Simulation summary

| crystal | symmetry | case | functional | result | experiment |
|---|---|---|---|---|---|
| rock salt strontium monotelluride | Fm-3m, cubic | (001) face, film 13.4 angstroms in thickness | GGA-PBE | electron affinity 2.65 eV | SrTe (Fm-3m): electron affinity = 2.4 eV (temperature dependence of conductivity and thermionic emission) |
| Sc<sub>2</sub>AlInO<sub>6</sub> | Cm, monoclinic | - | GGA-PBE | mean distance from Al to its 6 nearest neighbours 2.042 Å; mean distance from In to its 6 nearest neighbours 2.186 Å | - |